{"compound": "rhombohedral BiFeO3", "space_group": "R3c", "method": "HSE06", "computed maximum bandgap in the neighbourhood of the Fermi energy [eV]": 3.334, "computed highest occupied to lowest unoccupied eigenvalue gap [eV]": 3.334, "maximum local spin moment [μ_B]": 4.120, "measured": "ordered moment 3.7 μB (perovskite, for Fe, neutron diffraction)"}
{"compound": "Mg3Cd3STe5", "space_group": "P3m1", "method": "r2SCAN-L", "computed maximum bandgap in the neighbourhood of the Fermi energy [eV]": 0.932, "computed highest occupied to lowest unoccupied eigenvalue gap [eV]": 0.932}
{"compound": "Ti4Pt3NiGe4", "space_group": "R3m", "system": "neutral vacancy on the titanium sublattice (site 3 of 4), supercell size: 36 atoms", "method": "HSE06", "computed maximum bandgap in the neighbourhood of the Fermi energy [eV]": 0.296, "computed highest occupied to lowest unoccupied eigenvalue gap [eV]": 0.278}
{"compound": "BaCa2As2O8", "space_group": "R-3", "system": "neutral vacancy on the oxygen sublattice (2-fold site), supercell size: 26 atoms", "method": "PBEsol", "computed maximum bandgap in the neighbourhood of the Fermi energy [eV]": 2.747, "computed highest occupied to lowest unoccupied eigenvalue gap [eV]": 2.747}
{"compound": "Na6OTe2", "space_group": "P-3m1", "system": "neutral sodium self-interstitial, supercell size: 27 atoms", "method": "PBEsol", "computed maximum bandgap in the neighbourhood of the Fermi energy [eV]": 1.235, "computed highest occupied to lowest unoccupied eigenvalue gap [eV]": 0.000}
{"compound": "scheelite-type SrMoO4", "space_group": "I41/a", "method": "TM", "computed maximum bandgap in the neighbourhood of the Fermi energy [eV]": 4.017, "computed highest occupied to lowest unoccupied eigenvalue gap [eV]": 4.017}
{"compound": "ordered In0.5Al0.5N", "space_group": "Pmm2", "system": "scandium replacing indium (site 1 of 2), 1-in-12 replacement", "method": "evGW0@r2SCAN", "computed maximum bandgap in the neighbourhood of the Fermi energy [eV]": 1.850, "computed highest occupied to lowest unoccupied eigenvalue gap [eV]": 1.850, "measured": "In0.5Al0.5N (alloy, wurtzite, P63mc): optical gap 2.56 eV (film, sputtered on sapphire, degenerate n-type 10^20-10^21 cm-3, Burstein-Moss shifted)"}
{"compound": "Sn3O4", "space_group": "P21/c", "system": "palladium replacing tin (6-fold site), 1-in-12 replacement", "method": "HSE06", "computed maximum bandgap in the neighbourhood of the Fermi energy [eV]": 1.487, "computed highest occupied to lowest unoccupied eigenvalue gap [eV]": 1.487, "measured": "Sn3O4 (P21/c): band gap 2.61 eV (nanostructure, diffuse reflectance)"}
{"compound": "Ca2HgBr6", "space_group": "C2/m", "system": "neutral vacancy on the bromine sublattice (next to 1 Ca and 2 Hg), supercell size: 27 atoms", "method": "LDA", "computed maximum bandgap in the neighbourhood of the Fermi energy [eV]": 1.372, "computed highest occupied to lowest unoccupied eigenvalue gap [eV]": 0.000}
{"compound": "Sc4In2AlN7", "space_group": "Cm", "system": "neutral vacancy on the nitrogen sublattice (site 7 of 7), supercell size: 42 atoms", "method": "r2SCAN", "computed maximum bandgap in the neighbourhood of the Fermi energy [eV]": 1.223, "computed highest occupied to lowest unoccupied eigenvalue gap [eV]": 0.000}
{"compound": "Al3As2Sb", "space_group": "Pm", "system": "neutral vacancy on the arsenic sublattice (site 4 of 4), supercell size: 48 atoms", "method": "DD-RSH-CAM", "computed maximum bandgap in the neighbourhood of the Fermi energy [eV]": 0.629, "computed highest occupied to lowest unoccupied eigenvalue gap [eV]": 0.629, "cell spin magnetic moment [μ_B]": 1, "maximum local spin moment [μ_B]": 0.093}
{"compound": "Li4CuCl5", "space_group": "R3m", "system": "Pd substituting for Li (site 3 of 4), 1 in 16", "method": "HSE06", "remark": "doubtful", "computed maximum bandgap in the neighbourhood of the Fermi energy [eV]": 1.786}
{"compound": "Ba2Bi2Se5", "space_group": "P-3m1", "system": "arsenic replacing selenium (next to 3 Bi), 1-in-20 replacement", "method": "PBEsol", "remark": "doubtful: the moment doesn't fit the electron count, so bands are partly filled on this k-mesh", "computed maximum bandgap in the neighbourhood of the Fermi energy [eV]": 0.239, "computed highest occupied to lowest unoccupied eigenvalue gap [eV]": 0.000}
{"compound": "K2HfTeO6", "space_group": "Fm-3m", "system": "neutral vacancy on the oxygen sublattice, supercell size: 40 atoms", "method": "SCAN", "computed maximum bandgap in the neighbourhood of the Fermi energy [eV]": 1.966, "computed highest occupied to lowest unoccupied eigenvalue gap [eV]": 1.966}
{"compound": "MoBr3", "space_group": "Pmmn", "system": "iodine replacing bromine (site 1 of 4), 1-in-24 replacement", "method": "MS1", "computed maximum bandgap in the neighbourhood of the Fermi energy [eV]": 1.775, "computed highest occupied to lowest unoccupied eigenvalue gap [eV]": 1.775}
{"compound": "RbCdCO3F", "space_group": "P-6c2", "method": "AM05", "computed maximum bandgap in the neighbourhood of the Fermi energy [eV]": 3.112, "computed highest occupied to lowest unoccupied eigenvalue gap [eV]": 3.112, "measured": "band gap 5.35 eV (optical absorption edge)"}
{"compound": "Mg2CdZn2Se5", "space_group": "I-4m2", "method": "DD-PBE0", "computed maximum bandgap in the neighbourhood of the Fermi energy [eV]": 2.623, "computed highest occupied to lowest unoccupied eigenvalue gap [eV]": 2.623}
{"compound": "tetragonal GeS2", "space_group": "I-42d", "system": "neutral xenon interstitial defect, supercell size: 30 atoms", "method": "evGW0@r2SCAN", "computed maximum bandgap in the neighbourhood of the Fermi energy [eV]": 3.528, "computed highest occupied to lowest unoccupied eigenvalue gap [eV]": 3.528, "measured": "undoped GeS2 (phase not stated): band gap 3.4 eV"}
{"compound": "ordered RuAs1.5P0.5", "space_group": "Pm", "system": "lead replacing phosphorus, 1-in-4 replacement", "method": "HSE06", "remark": "doubtful", "computed maximum bandgap in the neighbourhood of the Fermi energy [eV]": 0.372}
{"compound": "SrH12O6Cl2", "space_group": "P321", "system": "selenium replacing chlorine, 1-in-4 replacement", "method": "HISS", "remark": "doubtful: the cell isn't fully relaxed", "computed maximum bandgap in the neighbourhood of the Fermi energy [eV]": 2.792, "computed highest occupied to lowest unoccupied eigenvalue gap [eV]": 2.654, "cell spin magnetic moment [μ_B]": 1, "maximum local spin moment [μ_B]": 0.539}
{"compound": "scheelite-type BaMoO4", "space_group": "I41/a", "system": "Li substituting for Mo, 1 in 8", "method": "RS-DDH", "remark": "doubtful", "computed maximum bandgap in the neighbourhood of the Fermi energy [eV]": 2.546, "measured": "undoped BaMoO4 (I41/a): band gap 4.43 eV (Urbach fit of absorption edge)"}
{"compound": "Sr2SnO4", "space_group": "P42/ncm", "system": "germanium replacing tin, 1-in-4 replacement", "method": "HISS", "computed maximum bandgap in the neighbourhood of the Fermi energy [eV]": 5.825, "computed highest occupied to lowest unoccupied eigenvalue gap [eV]": 5.825, "measured": "undoped Sr2SnO4 (Cmce): optical gap 4.6 eV (roughly, at an unstated temperature, by optical absorption)"}
{"compound": "In4Ga3N7", "space_group": "R3m", "system": "neutral N vacancy (site 5 of 7), 42-atom cell", "method": "HISS", "computed maximum bandgap in the neighbourhood of the Fermi energy [eV]": 1.754, "computed highest occupied to lowest unoccupied eigenvalue gap [eV]": 0.000, "cell spin magnetic moment [μ_B]": 1, "maximum local spin moment [μ_B]": 0.057}
{"compound": "Ga6Se5S", "system": "sheet", "method": "HISS", "computed maximum bandgap in the neighbourhood of the Fermi energy [eV]": 3.312, "computed highest occupied to lowest unoccupied eigenvalue gap [eV]": 3.312}
{"compound": "K2PdF3Cl", "space_group": "Amm2", "system": "Ag substituting for Pd, 1 in 4", "method": "WC", "remark": "doubtful", "computed maximum bandgap in the neighbourhood of the Fermi energy [eV]": 1.879}
{"compound": "BaSr5O6", "space_group": "C2/m", "system": "sulfur replacing oxygen (site 1 of 2), 1-in-18 replacement", "method": "HSE06", "computed maximum bandgap in the neighbourhood of the Fermi energy [eV]": 4.118, "computed highest occupied to lowest unoccupied eigenvalue gap [eV]": 4.118}
{"compound": "Ba4Ti3O10", "space_group": "Fmm2", "system": "sulfur replacing oxygen (site 2 of 4), 1-in-20 replacement", "method": "HSE06", "computed maximum bandgap in the neighbourhood of the Fermi energy [eV]": 3.266, "computed highest occupied to lowest unoccupied eigenvalue gap [eV]": 3.266}
{"compound": "Li7AuN2", "space_group": "Cmmm", "system": "neutral vacancy on the gold sublattice, supercell size: 40 atoms", "method": "HSE06", "computed maximum bandgap in the neighbourhood of the Fermi energy [eV]": 0.762, "computed highest occupied to lowest unoccupied eigenvalue gap [eV]": 0.316, "cell spin magnetic moment [μ_B]": 1, "maximum local spin moment [μ_B]": 0.016}
{"compound": "Cd7SSe2Te4", "space_group": "Cm", "system": "neutral vacancy on the tellurium sublattice (site 1 of 4), supercell size: 28 atoms", "method": "r2SCAN", "computed maximum bandgap in the neighbourhood of the Fermi energy [eV]": 1.203, "computed highest occupied to lowest unoccupied eigenvalue gap [eV]": 1.203}
{"compound": "RuTlF6", "space_group": "R-3", "system": "iridium replacing ruthenium, 1-in-4 replacement", "method": "HSE06", "remark": "doubtful", "computed maximum bandgap in the neighbourhood of the Fermi energy [eV]": 1.792}
{"compound": "ordered Sn0.125Si0.875C", "space_group": "C2", "system": "neutral carbon-on-silicon antisite (site 2 of 4), supercell size: 48 atoms", "method": "HISS+SOC", "computed maximum bandgap in the neighbourhood of the Fermi energy [eV]": 2.834, "computed highest occupied to lowest unoccupied eigenvalue gap [eV]": 2.834}
{"compound": "MgLa2GeO6", "space_group": "R-3", "system": "Pb substituting for La, 1 in 6", "method": "DSH", "computed maximum bandgap in the neighbourhood of the Fermi energy [eV]": 4.200, "computed highest occupied to lowest unoccupied eigenvalue gap [eV]": 1.963, "cell spin magnetic moment [μ_B]": 1, "maximum local spin moment [μ_B]": 0.242}